When trigonal ordered In0.25Ga0.75Te (P3m1, No. 156) is calculated with rVV10 (remark: without LO-TO splitting), the maximum zone-center phonon frequency (no LO-TO splitting) is 259 1/cm.
When tetragonal Ru3Pt2 (I4/mmm, No. 139) ((001) biaxial strain, ε∥ = +1.6%, ε⊥ = 0) is calculated with DFT-PBE, the electronic density of states near the Fermi level (within about 0.2 eV) is 1.221 states/eV per atom, the strain energy is 14.15 meV atom⁻¹ and the direction-averaged in-plane stress σip (positive for tension) is 9.499 GPa.
We ran DFT-PBE on trigonal VHf2S6 (P-3m1, No. 164) and found that its calculated energy gap is 0.00 eV.
When cubic PbFCl (F-43m, No. 216) is calculated with DFT-HSE06, the calculated energy gap is 4.74 eV. As measured, PbFCl (P4/nmm) has an optical gap of 4.59 eV (single crystal, transmission edge).
We ran DFT-PBEsol on ilmenite-type ZnSnO3 (R-3) (remark: doubtful: it includes the strain energy of another functional's geometry) and found that its ΔHf is -1.41 eV atom⁻¹.
We ran DFT-PBEsol on trigonal Zn6S5Se (P3m1, No. 156) and found that its calculated energy gap is 1.57 eV.
We ran HSE06@PBE on HfZrO4 (Pc) (+1% biaxial strain in the (010) plane) and found that its calculated direct band gap is 5.796 eV.
We ran MACE-MPA-0 (machine-learned potential) on trigonal TiSiC2 (P3m1, No. 156) and found that its ΔHf is -0.15 eV atom⁻¹.